## tetragonal Ba₈As₄OH₂ (space group I4/mmm), in the unit cell of Ba₈Sb₄OH₂
PBEsol results
elastic stiffness constant C33: 46.29 GPa
elastic stiffness constant C44: 10.55 GPa
νH: 0.317

## rock-salt BaSe (space group Fm-3m), at 1.5 GPa
PBE results
mh* (harmonic average over directions): 0.468 m_0

## tetragonal ScGaN₂ (space group P4̄m2), +4.5% [100] uniaxial strain
revPBE results
calculated bandgap energy: 1.6 eV

## HfSi2O6 (space group C222)
PBE results
cell volume per atom: 17 Å³/atom

## SnGeBi2Te5 (space group R3m)
rev-vdW-DF2 results
ΔEf: -0.2 eV atom⁻¹

## rhombohedral FePd (space group R3̄m), (112̄0)-layered antiferromagnetic order
PBEsol results
calculated density: 10.19 g/cm^3
mean nearest-neighbor separation: 2.595 Å

## CoCO3 (space group R-3c), on the lattice of MnCO3
MACE-MPA-0 (machine-learned potential) results
remark: without LO-TO splitting
highest-frequency Γ mode without LO–TO splitting: 1166 cm-1

## rhombohedral BiAlSe₃ (space group R3̄c)
PBEsol results
calculated bandgap energy: 0.0 eV

## hexagonal Zn₂PBr (space group P6̄m2)
LDA results
remark: doubtful: it includes the strain energy of another functional's geometry
ΔEf: 0.1 eV atom⁻¹

## Si5C3Ge2 (space group R3m), at 5 GPa
PBE results
remark: doubtful: the k-mesh, or the interpolation on it, may be too coarse
density of electronic states g(E) within roughly 0.2 eV on either side of the Fermi level: 0.200 states/eV per atom

## CuInSn2P4 (space group I-4), +1.2% shear strain between [100] and [001]
PET-OMAD-S (machine-learned potential) results
energy difference ΔE with respect to the unstrained lattice: 0.459 meV atom⁻¹
shear stress component: 0.521 GPa

## cubic Al₄Sb₃P (space group P4̄3m)
PBEsol results
remark: without LO-TO splitting
highest-frequency Γ mode without LO–TO splitting: 363 cm-1

## MoSTe, sheet, +3% biaxial strain in its plane
LDA results
calculated Eg (direct): 1.261 eV

## orthorhombic Zr₃Ru₂FeAs₃ (space group Ima2)
PBE results
ΔEf: -0.8 eV atom⁻¹

## tetragonal LiFeHfO₄ (space group I4̄m2)
PBE0 results
highest spin magnetic moment among all atomic sites: 4.157 μ_B

## orthorhombic CdVFeO₄ (space group Pnma)
PBE+U results
highest spin magnetic moment among all atomic sites: 4.280 μ_B

## Ga2AlSbAs2 (space group I-4m2)
PBEsol results
lowest optical phonon frequency at Γ (imaginary shown as negative): 56.68 cm-1

## trigonal WMoSe₃Te (space group P3m1), -1% (0001) biaxial strain
PBE+D3(BJ) results
mh* (harmonic average over directions): 1.933 m_0
energy difference ΔE with respect to the unstrained lattice: 2.999 meV atom⁻¹
avg. in-plane stress (+ = tension): -2.184 GPa

## trigonal Cu₂ScAlO₄ (space group P3̄m1)
HSE06 results
calculated bandgap energy: 3.3 eV

## monoclinic BaCaCd₄Sb₄ (space group P2/m), +4.5% [010] uniaxial strain
PET-OMat-S (machine-learned potential) results
cell volume per atom: 32 Å³/atom

## rhombohedral Al₄Ga₃As₇ (space group R3m)
PBE results
cell volume per atom: 24 Å³/atom

## tetragonal BaNi₂P₂ (space group I4/mmm), +2% (001) biaxial strain
PBEsol results
cell volume per atom: 18 Å³/atom

## tetragonal MgPbO₂ (space group P4/nmm)
PBE results
calculated bandgap energy: 1.8 eV

## orthorhombic Sr₂Mn₂O₅ (space group Pbam), -0.75% (010) biaxial strain
r²SCAN results
remark: not the ground state
magnetic moment: 0.9 μB/atom

## orthorhombic MgZnO₂ (space group Fmm2)
HSE06@PBE results
calculated Eg (direct): 3.605 eV
measured: MgZnO2 (alloy, P63mc): band gap = 4.5 eV (film)

## rhombohedral Ge₃Si₃N₈ (space group R3), -1.2% [0001] uniaxial strain
PBE+D3 results
electron effective mass m*: 0.37 m_0

## SnSi4Ge5 (space group I-4m2)
PBE results
electron effective mass m*: 0.24 m_0

## orthorhombic CaZrAsBr (space group Pmmm)
PBEsol results
ΔEf: -1.0 eV atom⁻¹

## tetragonal CuSnO₂ (space group P4mm)
r²SCAN results
remark: doubtful: it includes the strain energy of another functional's geometry
ΔEf: -0.9 eV atom⁻¹

## tetragonal InGa₂P₃ (space group I4̄m2)
HSE06@PBE results
calculated Eg (direct): 2.059 eV

## orthorhombic GeZr₃O₈ (space group Pmmm)
PBEsol results
lowest optical phonon frequency at Γ (imaginary shown as negative): -369.3 cm-1

## RhCu (space group Pmma), +1.2% uniaxial strain along [010]
MACE-MPA-0 (machine-learned potential) results
cell volume per atom: 13 Å³/atom